Q: What does GFN1-xTB (tight binding) give for Ni<sub>2</sub>Co<sub>3</sub>Si<sub>10</sub> (C2/m) (+2.4% biaxial strain in the (001) plane, other dimensions held)?
A: The E<sub>strain</sub> is 13.64 meV per atom and the average in-plane stress (tensile positive) is 5.965 GPa.

Task: estimate the DFT-LDA result for ZnCaGeAs<sub>2</sub> (P-6m2).
Answer: computed bandgap energy 0.00 eV

Q: What does r2SCAN+rVV10 give for MgZn5Se3Te3 (P3m1)?
A: The ΔE<sub>f</sub> is -0.71 eV atom⁻¹.

Q: What does r2SCAN+rVV10 give for SnSi3Ge4 (P-43m) (-0.75% biaxial strain in the (111) plane)?
A: The computed bandgap energy is 0.43 eV.

In the lab, HGaO2 (Pnma) shows a volume of 8.21 Å³/atom (303 K, diffraction).
Task: estimate the DFT (PBE) result for alpha-HGaO<sub>2</sub> (Pnma).
Answer: cell volume per atom 8.5 Å³ per atom

Q: What does optB88-vdW give for InB<sub>2</sub>AlN<sub>4</sub> (P3m1)?
A: The cell volume per atom is 9.5 Å³ per atom.

Q: What does AM05 give for InGa3Al2As6 (P3m1)?
A: The computed bandgap energy is 0.32 eV.

Task: estimate the MACE-MPA-0 (machine-learned potential) result for pyrochlore bismuth pyrostannate (Fd-3m).
Answer: cell volume per atom 14.0 Å³ per atom

In experiments on MgF2 (P42/mnm), the volume is 10.73 Å³/atom (diffraction).
Task: estimate the PBE+D3 result for fluorite magnesium difluoride (Fm-3m).
Answer: cell volume per atom 10.3 Å³ per atom

Q: What does DFT (PBEsol) give for TaVC<sub>2</sub> (P4/mmm)?
A: The single-crystal elastic constant C13 is 115.4 GPa, the single-crystal elastic constant C33 is 751.4 GPa and the single-crystal elastic constant C44 is 182.7 GPa.

Q: What does r2SCAN+D3(BJ)-ATM give for Sr<sub>3</sub>BAsO<sub>3</sub> (P6<sub>3</sub>/mmc) (on the lattice of Ba3BAsO3)?
A: The electron effective mass is 0.25 m_0.

Task: estimate the HSE03 result for HfZr2TiO8 (P-4m2).
Answer: computed lowest direct band-gap energy E<sub>dir</sub> 3.468 eV

Q: What does DFT (PBEsol) give for antifluorite disodium selenide (-1% uniaxial strain along [001])?
A: The computed bandgap energy is 2.00 eV.

Q: What does DFT (PBEsol) give for InB<sub>3</sub>P<sub>4</sub> (P-43m) (remark: doubtful)?
A: The G<sub>VRH</sub> is 71.24 GPa, the Hill-averaged Young's modulus is 179.7 GPa, the single-crystal elastic constant C11 is 207.3 GPa, the single-crystal elastic constant C12 is 84.21 GPa, the single-crystal elastic constant C44 is 78.54 GPa and the isotropic Poisson ratio (VRH) is 0.261.

Q: What does r2SCAN meta-GGA give for W<sub>3</sub>Ta<sub>3</sub>N<sub>4</sub> (P4mm)?
A: The cell volume per atom is 11.7 Å³ per atom.

Task: estimate the DFT (PBEsol) result for Ni<sub>2</sub>CoPtSi<sub>4</sub> (Pm) (-0.8% uniaxial strain along [010]).
Answer: distance from silicon to the furthest atom in its first coordination sphere 2.585 Å and average strain perpendicular to the loading direction 0.339 %

Task: estimate the DFT (PBEsol) result for Cu<sub>2</sub>AgAl (P2/m).
Answer: cell volume per atom 13.5 Å³ per atom

Q: What does HSE06@PBE give for PbBeS2 (P3m1)?
A: The computed bandgap energy is 1.26 eV.

Task: estimate the HSE03 result for GaScB<sub>2</sub>N<sub>4</sub> (Amm2) (+1% uniaxial strain along [010]).
Answer: computed lowest direct band-gap energy E<sub>dir</sub> 2.922 eV

Q: What does DFT (PBEsol) give for PbSrSe<sub>2</sub> (R-3m) (remark: without LO-TO splitting)?
A: The highest optical phonon frequency at Γ is 146 cm^-1.

Task: estimate the optB88-vdW result for VTaS<sub>5</sub> (Pmm2).
Answer: cell volume per atom 24.5 Å³ per atom

Task: estimate the PET-OMat-S+D3(BJ) (machine-learned potential) result for AgSbSe2 (P3m1).
Answer: cell volume per atom 29.5 Å³ per atom

Q: What does DFT (PBE) give for cubic gallium(III) arsenide (+2.4% biaxial strain in the (110) plane, other dimensions held)?
A: The E<sub>strain</sub> is 11.31 meV per atom and the average in-plane stress (tensile positive) is 3.180 GPa.

Task: estimate the DFT-LDA result for ScLi (P4/mmm) (remark: doubtful: it includes the strain energy of another functional's geometry).
Answer: ΔE<sub>f</sub> 0.15 eV atom⁻¹

When CoMnLa2O6 (P21/c) is measured, the saturation moment per atom is 0.568 μB (powder, 5 K, vibrating-sample magnetometry at 5 T).
Q: What does DFT (PBE) give for cubic double perovskite CoMnLa<sub>2</sub>O<sub>6</sub> (Fm-3m) (remark: doubtful)?
A: The magnetization M is 0.60 μB/atom.

Task: estimate the MS2 result for Ta2ReRu (Fm-3m).
Answer: density of states N(E) averaged over approximately E<sub>F</sub> ± 0.2 eV 0.618 states/eV per atom and average electron speed at the Fermi level 4.711 10⁵ m/s

Measurements on Nb (Im-3m) at ambient pressure find a volume of 17.98 Å³/atom (diffraction).
Q: What does MEAM (force field) give for bcc niobium metal (at 4 GPa)?
A: The cell volume per atom is 17.6 Å³ per atom.

Q: What does CHGNet 0.3.0 (machine-learned potential) give for cubic cesium lead tribromide (-2.4% uniaxial strain along [110])?
A: The E<sub>strain</sub> is 0.409 meV per atom and the axial stress under uniaxial loading (tensile positive) is -0.108 GPa.

Task: estimate the PET-MAD-S 1.6 (machine-learned potential) result for RuOsAs<sub>4</sub> (P2/m) (+0.75% uniaxial strain along [001]) (remark: without LO-TO splitting).
Answer: highest optical phonon frequency at Γ 311 cm^-1

Task: estimate the PBE+D3(BJ) result for TaBiF<sub>8</sub> (Cmmm) (at 1.5 GPa).
Answer: computed lowest direct band-gap energy E<sub>dir</sub> 3.076 eV

Q: What does DFT (PBE) give for Ni<sub>2</sub>CoIrSi<sub>4</sub> (Pm) (-3% biaxial strain in the (001) plane)?
A: The cell volume per atom is 12.4 Å³ per atom.

Task: estimate the PET-OMAD-S (machine-learned potential) result for Co<sub>6</sub>MgGe<sub>6</sub> (P6/mmm) (-3% biaxial strain in the (0001) plane).
Answer: E<sub>strain</sub> 26.04 meV per atom and average in-plane stress (tensile positive) -11.66 GPa